DFT results

KBH$_4$ (F$\bar{4}$3m, cubic) was studied in PBEsol, where its E$_{form}$ equals -0.39 eV per atom. Measurements on it find a formation enthalpy of -227 kJ/mol (cubic, 298 K).
Within r2SCAN, TaS (P$\bar{6}$m2, hexagonal) is found to have a K of 210 GPa, a shear modulus of 103 GPa and an E-modulus of 265 GPa.
cubic PbTiO3 (Pm-3m) was studied in r2SCAN+rVV10, where its electron effective mass for density of states calculations equals 5.92 m_0, its electron effective mass in the lightest direction equals 0.74 m_0, its maximum directional electron effective mass equals 0.74 m_0, its interband spacing to the next-higher band at the electron band edge equals 0.00 eV, its hole DOS mass equals 1.11 m_0 and its lowest hole effective mass in any crystal direction equals 0.48 m_0.
Within PBEsol, RhVSe$_4$ (P$\bar{4}$2m, tetragonal) is found to have a net magnetic moment μ of 0.00 μB/atom.
Within HSE06, Li$_2$SbAs (P2$_1$2$_1$2$_1$, orthorhombic) is found to have a calculated bandgap of 1.08 eV.
Within r2SCAN, Ba$_2$ZnP$_2$ (Ibam, orthorhombic) is found to have a total (electronic + ionic) dielectric constant used for polaron modeling of 20.8.
Na$_2$Ni$_3$S$_4$ (Fmmm, orthorhombic) was studied in r2SCAN, where its net magnetic moment μ equals 0.00 μB/atom.
Within phonons alone in r2SCAN, at 300 K, Hf$_2$Cd (I4/mmm, tetragonal) is found to have a 300 K mean free path of conduction electrons of 3.9 nm.
Cs2(ClO4)I (I-42m) was studied in r2SCAN, where its net magnetic moment μ equals 0.00 μB/atom.
Within r2SCAN, Tl$_2$SnF$_6$ (Fm$\bar{3}$m, cubic) is found to have a crystal density of 6.51 g/cc, a formation energy ΔE$_{cp}$ relative to the most competing phases of 32 meV/atom and a crystal binding energy relative to isolated atoms of 3.84 eV per atom.
Within r2SCAN+rVV10, Rb$_2$H(OH) (Cm, monoclinic) is found to have a V/N of 19.0 Å^3/atom.
cubic double perovskite Ba$_2$YBiO$_6$ was studied in HSE06, where its calculated E$_g$^dir equals 3.97 eV.
Within r2SCAN, tetragonal Fe$_2$B is found to have a crystal density of 7.41 g/cc, a formation energy ΔE$_{cp}$ relative to the most competing phases of -28 meV/atom, a crystal binding energy relative to isolated atoms of 5.42 eV per atom and a density of states at the Fermi energy of 0.50 per eV per atom. As measured, it has a density of 7.3 g/cm³ (298 K).
Within r2SCAN+rVV10, GaSbO$_4$ (P2$_1$/c, monoclinic) is found to have a net magnetic moment μ of 0.00 μB/atom.
RbNaSiO$_3$ (P2$_1$, monoclinic) was studied in r2SCAN, where its V/N equals 15.1 Å^3/atom.
Tl$_3$AsO$_4$ (P6$_3$, hexagonal) (start: r²SCAN) was studied in G₀W₀@r2SCAN, where its minimum direct band gap E$_g$ (G0W0 on r2SCAN) equals 4.27 eV and its lowest direct bandgap relative to the fundamental bandgap (one-shot GW from r2SCAN) equals 0.30 eV.
Within r2SCAN, lithium nitrate (R-3c) is found to have a net magnetic moment μ of 0.00 μB/atom.
Na$_3$AgSn$_2$O$_6$ (C2/m, monoclinic) (temperature: 300) was studied in Boltzmann equation in PET-MAD, on a structure that the potential relaxed and DFT didn't, where its wave-like tunneling fraction of κ$_L$ at 300 K from the Boltzmann transport equation with a machine learning potential equals 16 %, its proportion of heat-carrying phonon scattering due to 4-phonon interactions at 300 K (Peierls-Boltzmann equation, machine-learning force field) equals 18 % and its Λ at κ$_{cum}$/κ$_L$ = 0.5 (MLP-based phonon BTE, 300 K) equals 8.7 nm.
Within r2SCAN, MgCd$_2$MoO$_6$ (R3, rhombohedral) is found to have a V/N of 11.6 Å^3/atom.
Within HSE06 with spin-orbit coupling, GaGeSe (P$\bar{3}$m1, trigonal) is found to have a calculated bandgap of 0.65 eV.
Within r2SCAN, Ni$_2$ZnGe (Fm$\bar{3}$m, cubic) is found to have a r.m.s. velocity on the Fermi surface of 7.02 10⁵ m/s.
Li$_2$MgF$_4$ (Cmmm, orthorhombic) was studied in rev-vdW-DF2, where its E$_{form}$ equals -3.26 eV per atom.
BaGe$_2$Se$_5$ (Fd$\bar{3}$m, cubic) was studied in r2SCAN+rVV10 with independent particles and HSE06's gap, at long wavelengths, where its independent-particle birefringence Δn in the long-wavelength limit equals 0.000.
monoclinic Cu$_2$GeS$_3$ (Cc, monoclinic) was studied in HSE06, where its calculated bandgap equals 1.20 eV. Measurements on it find a band gap of 1.65 eV (powder, 295 K, quantum-efficiency edge).
Within r2SCAN+rVV10, RbGaBr$_4$ (Pnma, orthorhombic) is found to have a V/N of 34.9 Å^3/atom.
Within r2SCAN+rVV10, Ra$_2$Pt$_2$Ag (Immm, orthorhombic) is found to have a V/N of 27.2 Å^3/atom.
TiRe$_2$ (I4/mmm, tetragonal) was studied in r2SCAN, where its V/N equals 14.9 Å^3/atom.
Ti$_2$TaRu (Fm$\bar{3}$m, cubic) was studied in PBE, where its crystal density equals 9.87 g/cc, its formation energy ΔE$_{cp}$ relative to the most competing phases equals 177 meV/atom, its crystal binding energy relative to isolated atoms equals 6.56 eV per atom and its density of states at the Fermi energy equals 1.39 per eV per atom.
PbCdSe$_2$ (R$\bar{3}$m, rhombohedral) was studied in r2SCAN+rVV10, where its net magnetic moment μ equals 0.00 μB/atom.
CsNaS (P4/nmm, tetragonal) (element: Na) was studied in PBEsol, harmonic, where its 1D u$_{rms}$ (Na, 298 K, PBEsol) equals 0.141 Å.
Within r2SCAN, ZrNb$_2$GeC$_2$ (P6$_3$/mmc, hexagonal) is found to have a V/N of 13.9 Å^3/atom.
IrPd6Pt9P2 (Cm) was studied in r2SCAN, where its calculated bandgap equals 0.00 eV.